Simulation summary

HSE06+D3(BJ) predicts that triclinic C18H14O2Se2 (space group P-1, No. 2) (+1.5% biaxial strain in the (010) plane, other dimensions held) has a calculated E_g^dir of 1.550 eV.

In the lab, CaPb3 (Pm-3m) shows a volume of 29.25 Å³/atom (diffraction). r2SCAN predicts that cubic CaPb3 (space group Pm-3m, No. 221) has an average volume per atom of 29.8 Å^3/atom.

LDA predicts that orthorhombic ScSe3 (space group Cmcm, No. 63) has a calculated band gap of 0.00 eV.

Experiment gives SnO2 (tetragonal, P42/mnm) a band gap of 3.6 eV. DD-PBE0 gives anatase-type SnO2 a calculated band gap of 3.94 eV.